Computed values

[revTPSS] Mg-Y-Sn compound Mg14YSn (P-6m2, No. 187): D(E) averaged from about 0.4 eV below to about 0.4 eV above E_F = 0.518 states/eV per atom
[DFT-HSE06] lanthanum zinc platinum oxide (La2ZnPtO6) (C2/m, No. 12), substitutional lithium impurity at the zinc site (Li(Zn)), substituted fraction x = 1/4 (remark: doubtful: it includes the strain energy of another functional's geometry): energy of substitution = 0.61 eV
[rVV10] Sn2S3Te (C2/m, No. 12), two-dimensional (2D) nanosheet, 1 monolayer: E_vac − E_CBM = 5.58 eV
[DFT (LDA)] TeSe2, substitutional tantalum impurity at the tellurium site (Ta(Te)) in a sheet, substituted fraction x = 1/16 (remark: doubtful): workfunction = 5.05 eV
[DFT-HSE06] Au-Ag compound Au2Ag (I4/mmm, No. 139), (001)-oriented surface, film thickness 18.4 Å (remark: doubtful: it includes the strain energy of another functional's geometry): surface energy = 0.88 J/m2
[r2SCAN+rVV10] scandium manganese oxide (Sc2Mn2O7) (Fd-3m, No. 227), substitutional titanium impurity at the scandium site (Ti(Sc)), substituted fraction x = 1/8 (remark: doubtful: the cell isn't fully relaxed): energy of substitution = 2.08 eV
[r2SCAN+rVV10] (010)-oriented Ti5V3C2N2 surface (Cm, No. 8), film thickness 10.2 Å: workfunction = 3.94 eV
[DFT (LDA)] Ni-Au compound NiAu2, (001) surface slab, approx. thickness 13 Å, Cu instead of the outermost Au: calculated band gap = 0.00 eV
[PBEsol+DMFT] Sc2Ti2Sn2O (I4/mmm), N substituting for O, 1 in 5: maximum PM-phase persistent d-shell moment = 0.369 μ_B, instantaneous d-shell moment (maximum over sites) = 1.658 μ_B
[DFT-r2SCAN] Ba8AgAs5 (I-4), neutral Ag-on-As antisite (site 2 of 2), 28-atom cell: total spin moment per cell = 2 μ_B, maximum spin magnetic moment on a single atom = 0.162 μ_B
[DFT-r2SCAN] Sc6ZnTe2 (P-62m), Hf substituting for Sc (12-fold site), 1 in 18: D(E) averaged from about 0.4 eV below to about 0.4 eV above E_F = 0.975 states/eV per atom
[HSE12s] ZrSn2S2Se4 (Cm, No. 8), two-dimensional (2D) nanosheet, thickness of 2 layers: calculated band gap = 1.06 eV
[DFT (LDA)] zinc vanadium aluminum oxide (ZnVAlO4) (Imma, No. 74), neutral vanadium antisite on the aluminum site, 28-site supercell: D(E) averaged from about 0.4 eV below to about 0.4 eV above E_F = 0.412 states/eV per atom, spin polarization ratio near the Fermi energy = 91.53 %, total spin moment per cell = 10 μ_B, maximum spin magnetic moment on a single atom = 1.784 μ_B
[DFT-HSE06] strontium magnesium tin germanide (Sr2Mg4SnGe3) (P-4m2, No. 115), neutral magnesium vacancy (V(Mg)) (site 3 of 3), 30-site supercell: D(E) averaged from about 0.4 eV below to about 0.4 eV above E_F = 0.264 states/eV per atom
[r2SCAN+rVV10] Co-Ni-Pt-Al compound Co4NiPtAl6 (C2/m, No. 12): enthalpy of formation = -0.64 eV per atom
[DFT-r2SCAN] Sc3TiN4 (Cmmm): a = 6.262 Å, lattice constant b = 8.831 Å, lattice parameter c = 3.122 Å
[DFT-r2SCAN] La-Ag-Al compound LaAg3Al (I4mm, No. 107), (100)-oriented surface, film thickness 8.6 Å: mean NN distance = 2.694 Å, vertical distance between the film's topmost and bottommost nuclei = 6.811 Å, minimum atomic pair distance r_min = 2.501 Å
[v2-sregTM] Ag2TlAsS4 (I222, No. 23): electron band mass = 1.05 m_e
[DFT-r2SCAN] Mn2TiSe4 (P1), I substituting for Se (next to 3 Mn and 1 Ti), 1 in 20: D(E) averaged from about 0.4 eV below to about 0.4 eV above E_F = 0.351 states/eV per atom, spin polarization ratio near the Fermi energy = 65.17 %, total spin moment per cell = 50.99 μ_B, maximum spin magnetic moment on a single atom = 4.484 μ_B
[DD-r2SCANH] ThOHCl (R-3m, No. 166), neutral chlorine vacancy (V(Cl)), 32-site supercell: calculated largest energy gap near the Fermi level = 3.870 eV, calculated ε(lowest unoccupied) − ε(highest occupied) = 1.947 eV, total spin moment per cell = 1 μ_B, maximum spin magnetic moment on a single atom = 0.046 μ_B
[rMS-RPBEl] SrCaU2O8 (P2/m) (remark: doubtful): hole effective mass (harmonic mean over directions) = 3.292 m_e
[DFT-r2SCAN] CeNbO4 (I41/a), (001) surface, 5.6 Å film (remark: doubtful: it includes the strain energy of another functional's geometry): surface energy = 0.65 J/m2
[DFT-PBEsol] silver aluminum selenide (AgAlSe2) (R-3m, No. 166), (11-20)-oriented surface, film thickness 5.6 Å: calculated E_g (direct) = 1.345 eV; vs experimental value: bulk AgAlSe2 (I-42d): band gap = 2.5 eV
[PBE0] BiAsSe3 (R3m, No. 160): calculated largest energy gap near the Fermi level = 1.290 eV, calculated ε(lowest unoccupied) − ε(highest occupied) = 1.290 eV
[SOGGA] nickel platinum titanium silicide (Ni3PtTiSi3) (Cmm2, No. 35) (remark: doubtful: it includes the strain energy of another functional's geometry): energy relative to the composition-weighted average of Ni4TiSi3 and Pt4TiSi3 in their Cmm2 forms = 37.16 meV/atom
[vdW-DF-cx] ilmenite-type MgGeO3 (R-3), (10-11) surface, 12.3 Å film: ionisation energy = 6.03 eV
[DFT-PBEsol] La2YAg6Al6 (Fmmm): mean atomic volume = 20.5 Å3/atom
[DFT-HSE06] (110)-oriented Ag2GeS2Se surface (Cmc21, No. 36), film thickness 18.0 Å: calculated E_g (direct) = 1.837 eV
[DFT-r2SCAN] TiPt3Si3Ge (Pm, No. 6), neutral germanium antisite on the silicon site (Ge(Si)) (next to 5 Pt, 2 Si and 1 Ti), 32-atom cell, chemical potentials of the pure elements: formation enthalpy = 0.45 eV
[r2SCAN+D3(BJ)] hafnium zirconium sulfide (HfZr3S8) (R-3m, No. 166), two-dimensional (2D) nanosheet, thickness of 3 layers: calculated band gap = 1.32 eV
[DFT-r2SCAN] Au8SiGeO8 (P-4, No. 81) (remark: doubtful: two programs disagree under PBEsol): Debye temperature from elastic wave velocities = 146.0 K
[DFT-r2SCAN] (010)-oriented Li5NBr2 surface (Immm, No. 71), film thickness 6.0 Å (remark: doubtful: it includes the strain energy of another functional's geometry): surface energy = 0.37 J/m2